Computed values

FeCr2Nb3B (Fd-3m) was studied in PBE, where its maximum local spin moment equals 0.740 Bohr magnetons.
Within PW91, Y4Pd4AlBi (P4/m) is found to have a formation energy of -0.91 eV/atom.
Ir2MgO4 (Fd-3m) (biaxially strained by +3% in the (001) plane, cell otherwise fixed) was studied in PET-OMAD-S (machine-learned potential), where its strain energy Es equals 23.75 meV per atom and its half-trace of the in-plane stress tensor (compression negative) equals 10.17 GPa.
Within PBEsol, Sn4Ge3 (C2/m) is found to have a near-Fermi-level density of states (DOS, window half-width ≈ 0.2 eV) of 0.470 states/eV per atom.
Within LDA, SnZnO2 (P4mm) (remark: doubtful) is found to have a CBM effective mass of 0.33 mₑ.
Within MACE-MPA-0 (machine-learned potential), CdZn4S5 (R3m) (+2.4% biaxial strain in the (10-10) plane, other dimensions held) is found to have a strain energy Es of 10.97 meV per atom and a half-trace of the in-plane stress tensor (compression negative) of 3.236 GPa.
Within PBE+D3(BJ), SnCuO2 (P4mm) (-2.4% equibiaxial strain in (001)) (remark: doubtful) is found to have a volume per atom of 15.4 Å3/atom.
W3CrO12 (Pmmm) was studied in PBEsol, where its volume per atom equals 13.1 Å3/atom.
Within PET-OMAD-S (machine-learned potential), open-framework Si (Si24) (Cmcm) (remark: without LO-TO splitting) is found to have a top zone-centre optical mode of 520 cm⁻¹. In the lab, Si (diamond cubic, Fd-3m) shows a highest zone-centre phonon of 520 cm⁻¹ (single crystal, micro-Raman).
Zr3Sn3N8 (P-6) was studied in PBE, where its calculated Eg equals 1.06 eV.
An isolated sheet of PbSeO3 (under an in-plane biaxial strain of -1.5%) was studied in PBE, where its E_vac − E_VBM equals 5.60 eV.
Within PBEsol, NiCo3Si8 (Pm-3m) (+2% uniaxial deformation along [110], cell otherwise fixed) is found to have a near-Fermi-level density of states (DOS, window half-width ≈ 0.4 eV) of 0.301 states/eV per atom, a strain energy Es of 4.693 meV per atom and a tension-positive uniaxial stress of 5.960 GPa.
Within PBE, PtKCsF6 (F-43m) ([111] axis strained uniaxially by +2%) is found to have a strain energy Es of -0.060 meV per atom and a tension-positive uniaxial stress of -0.074 GPa.
Within r2SCAN, InGaSe2 (I222) is found to have a formation energy of -0.51 eV/atom.
Within PBE, NiPdGeSi (Pmn2_1) (-1% equibiaxial strain in (001)) is found to have a near-Fermi-level density of states (DOS, window half-width ≈ 0.2 eV) of 0.270 states/eV per atom.
Within LDA, ordered W0.5Mo0.5Te2 (C2/m) ([010] axis strained uniaxially by +1.5%) is found to have a calculated Eg of 0.73 eV.
Within LDA, Y2Ni2SiTe (R3m) (-2% biaxial strain in the (0001) plane) is found to have a strain energy Es of 7.965 meV per atom and a half-trace of the in-plane stress tensor (compression negative) of -3.303 GPa.
Within PBEsol, Ba3Pb2 (P43212) is found to have a calculated Eg of 0.24 eV.
Within PET-OMAD-S (machine-learned potential), a sheet of In3GaSe3S (-0.75% biaxial strain in its plane) is found to have a lowest optical phonon frequency at Γ (imaginary shown as negative) of 35.97 cm⁻¹.
Within HSE06@PBE, SnSi7Ge8 (Cm) is found to have a calculated minimum direct band gap of 0.984 eV.
Within PBEsol, rhombohedral LaAlO3 (R-3c) (+1.5% uniaxial strain along [11-20]) is found to have a volume per atom of 10.9 Å3/atom. Experiment gives unstrained LaAlO3 (R-3c) a volume of 11.05 Å³/atom (diffraction).
Within rev-vdW-DF2, ReMoS4 (P-6m2) (pressure: 3 GPa) is found to have a relative volume variation of -5.422 %.
RuCoNiSi6 (Imm2) (+3% shear strain between [100] and [001]) was studied in PBEsol, where its near-Fermi-level density of states (DOS, window half-width ≈ 0.2 eV) equals 0.334 states/eV per atom.
Within PBEsol, NbAlSr3O7 (I4mm) is found to have a formation energy of -3.02 eV/atom.
Zn3S2Se (P3m1) (+2.4% equibiaxial strain in (11-20)) was studied in PBE, where its lowest optical phonon frequency at Γ (imaginary shown as negative) equals 55.92 cm⁻¹.
PbB2CGe (Ima2) (pressure: 9 GPa) was studied in PBEsol, where its longest center-to-vertex distance in the Ge coordination polyhedron equals 2.152 Å and its relative volume variation equals -10.56 %.
Within MS2, rhombohedral BiFeO3 (R3c) (+3% biaxial strain in the (0001) plane, other dimensions held) is found to have a net spin moment of 0.00 Bohr magnetons per atom. Experimentally, BiFeO3 (perovskite) has a saturation moment per atom of 0.01 μB (in a saturating field, 5 K, weak ferromagnetism of canted antiferromagnet, epitaxial film, SQUID magnetometry).
PbS2 (I4/mcm) (+0.5% biaxial strain in the (100) plane) was studied in SCAN, where its strain energy Es equals 0.245 meV per atom and its half-trace of the in-plane stress tensor (compression negative) equals 0.345 GPa.
MgLiF2 (P4/mmm) (pressure: 10 GPa) was studied in LDA, where its calculated Eg equals 0.00 eV.
Within SevenNet-0 (machine-learned potential), Zn2GaAl3O8 (R-3m) is found to have a bulk modulus K of 182 GPa.
SnF4 (P2/c) was studied in r2SCAN+rVV10, where its calculated minimum direct band gap equals 4.113 eV.
Within PBE+D3, cuprite Cu2O ([111] axis strained uniaxially by -1.5%) is found to have a volume per atom of 13.2 Å3/atom. As measured, unstrained Cu2O (Pn-3m) has a volume of 12.96 Å³/atom (diffraction).